Simulation summary

We ran WC on rhombohedral Pd<sub>3</sub>Se<sub>2</sub> (R32) and found that its atomic volume is 18.7 Å³/atom.
We ran HISS on cubic VCu<sub>3</sub> (Pm-3m) (same cell size and shape as VIr<sub>3</sub>) and found that its net spin moment is 0.87 μ_B/atom.
When trigonal In<sub>5</sub>AlP<sub>4</sub>As<sub>2</sub> (P3m1) is calculated with PET-MAD-S 1.6 (machine-learned potential), the bulk modulus B<sub>0</sub> is 59 GPa.
We ran DFT-PBEsol on trigonal ordered Ga<sub>0.25</sub>Al<sub>0.75</sub>As<sub>0.5</sub>P<sub>0.5</sub> (P3m1) and found that its formation energy per atom is -0.46 eV/atom.
When In4NPSbAs (I-4) is calculated with DFT-r2SCAN (remark: without LO-TO splitting), the maximum zone-center phonon frequency (no LO-TO splitting) is 479 cm⁻¹.
We ran DFT (LDA) on rhombohedral Zr<sub>3</sub>N<sub>2</sub> (R-3m) and found that its near-Fermi-level density of states (DOS, window half-width ≈ 0.2 eV) is 0.534 states/eV per atom.
We ran DFT-r2SCAN on rhombohedral LuSbO<sub>3</sub> (R3m) and found that its mass density is 6.829 g/cc, its mean distance to the closest neighbouring atom is 2.020 angstrom, its a-axis length is 6.099 angstrom, its unit-cell parameter c is 7.807 angstrom and its mean interatomic distance between antimony and its 6 nearest neighbouring atoms is 2.611 angstrom.
When AlWN3 (P21/m) is calculated with RPA@r²SCAN (remark: doubtful: it includes the strain energy of another functional's geometry), the formation energy per atom is -0.51 eV/atom.
We ran PBEsol+D3 on wurtzite zinc selenide and found that its atomic volume is 21.6 Å³/atom. In experiments on it, the volume is 22.39 Å³/atom (diffraction).
When triclinic ordered Zn<sub>0.5</sub>Cd<sub>0.5</sub>AlBr<sub>4</sub> (P1) is calculated with r²SCAN+D3(BJ), the mass density is 3.937 g/cc, the mean distance to the closest neighbouring atom is 2.334 angstrom, the a-axis length is 6.743 angstrom, the length of lattice vector b is 6.752 angstrom, the unit-cell parameter c is 9.587 angstrom and the avg. 1NN shell distance (Br site) is 2.312 angstrom.
When hexagonal YNb<sub>2</sub>B<sub>6</sub> (P6/mmm) is calculated with DFT-r2SCAN, the a-axis length is 5.457 angstrom, the unit-cell parameter c is 3.492 angstrom, the mass density is 6.262 g/cc and the mean distance to the closest neighbouring atom is 2.009 angstrom.
We ran DFT-HSE06 on hexagonal HfTa<sub>2</sub> (P-62m) and found that its calculated bandgap energy is 0.00 eV.
We ran PBEsol+DMFT on Ir2CoNi (C2/m) (-0.75% uniaxial strain along [100]) and found that its largest local d moment surviving at long times in the paramagnet is 0.823 μ_B, its max. instantaneous d moment is 1.640 μ_B and its quasiparticle mass enhancement factor m*/m<sub>b</sub> is 1.745.
We ran DFT-HSE06 on WRuCoNi (Pmmm) (+1% biaxial strain in the (001) plane) and found that its calculated bandgap energy is 0.00 eV.
We ran DFT-r2SCAN on tetragonal Ba<sub>3</sub>Ga<sub>2</sub>O<sub>6</sub> (I4/mmm) (same cell size and shape as Ba<sub>3</sub>In<sub>2</sub>O<sub>6</sub>) and found that its mean distance to the closest neighbouring atom is 2.213 angstrom and its Ga-site bond length averaged over the 5 nearest neighbours is 2.079 angstrom.
We ran DFT-r2SCAN on niobium gallium carbide MAX phase (P6<sub>3</sub>/mmc) and found that its bulk resistivity at room temperature is 23.8 μΩ·cm.
When RbCsZnO2 (I4mm) is calculated with SevenNet-l3i5 (machine-learned potential), the atomic volume is 26.2 Å³/atom.
We ran DFT-PBEsol on rhombohedral Ca<sub>2</sub>AgPt<sub>3</sub> (R-3m) and found that its calculated bandgap energy is 0.00 eV.
We ran DFT-PBEsol on tetragonal Pt<sub>2</sub>CuAu (I4/mmm) and found that its formation energy per atom is 0.00 eV/atom.
We ran DFT-r2SCAN on tetragonal Mo<sub>4</sub>Ru (I4/m) and found that its atomic volume is 15.3 Å³/atom.
When hexagonal ErHBr<sub>2</sub> (P6<sub>3</sub>/mmc) is calculated with r²SCAN+D3(BJ), the calculated bandgap energy is 0.00 eV.
We ran SevenNet-0 (machine-learned potential) on monoclinic CsPdBr<sub>3</sub> (C2/m) (remark: doubtful: it relaxed to a cell whose proportions differ from the given one's by over 8%) and found that its atomic volume is 40.2 Å³/atom.
When tetragonal YBiO<sub>2</sub>I<sub>2</sub> (P4mm) (under biaxial strain of +3% in the (001) plane) is calculated with MACE-MPA-0+D3(BJ) (machine-learned potential) (remark: without LO-TO splitting), the maximum zone-center phonon frequency (no LO-TO splitting) is 444 cm⁻¹.
When trigonal Sc<sub>2</sub>TiN<sub>3</sub> (P-3m1) is calculated with DFT-r2SCAN, the near-Fermi-level density of states (DOS, window half-width ≈ 0.2 eV) is 0.224 states/eV per atom, the free-carrier plasma energy averaged over all directions is 4.399 eV, the Drude ħω_p (ab-plane component) is 4.958 eV, the direction-averaged ρλ is 15.69 10⁻¹⁶ Ω m², the ρλ figure of merit for basal-plane transport is 12.47 10⁻¹⁶ Ω m² and the product of resistivity and electron mean free path along the c direction is 32.47 10⁻¹⁶ Ω m².
When trigonal ordered ZrS<sub>0.25</sub>Te<sub>1.75</sub> (P3m1) is calculated with rVV10, the formation energy per atom is -0.82 eV/atom.
We ran DFT-PBEsol on KScS2 (P-3m1) and found that its second-order elastic constant C<sub>13</sub> is 23.82 GPa, its second-order elastic constant C<sub>33</sub> is 110.2 GPa, its second-order elastic constant C<sub>44</sub> is 25.64 GPa, its Poisson's ratio ν<sub>H</sub> in the Hill approximation is 0.253, its longitudinal wave velocity of the polycrystalline aggregate is 5.858 km/s and its v<sub>t</sub> (polycrystal) is 3.370 km/s.
When SnZrI6 (R-3) is calculated with DFT-PBEsol, the atomic volume is 38.6 Å³/atom.
We ran DFT-HSE06 on cubic ordered Cd<sub>2</sub>Sn<sub>0.5</sub>Si<sub>0.5</sub>O<sub>4</sub> (F-43m) and found that its m<sub>e</sub>* is 0.25 m_e.
We ran TASK on trigonal HgZn<sub>5</sub>S<sub>6</sub> (P3m1) and found that its directionally averaged hole effective mass (harmonic mean) is 0.697 m_e.
When orthorhombic CdPb<sub>3</sub>S<sub>3</sub>Se (Pmmm) is calculated with DFT-r2SCAN (remark: without LO-TO splitting), the maximum zone-center phonon frequency (no LO-TO splitting) is 205 cm⁻¹.
We ran DFT-HSE06 on orthorhombic Mo<sub>2</sub>RhNi (Pmmm) and found that its min. optical phonon freq. at Γ (imag. as negative) is 134.4 cm⁻¹.
When tetragonal ordered NaIn<sub>0.5</sub>Ga<sub>0.5</sub>Se<sub>2</sub> (I-4) (at a pressure of 1 GPa) is calculated with PBE0-1/3, the atomic volume is 27.4 Å³/atom.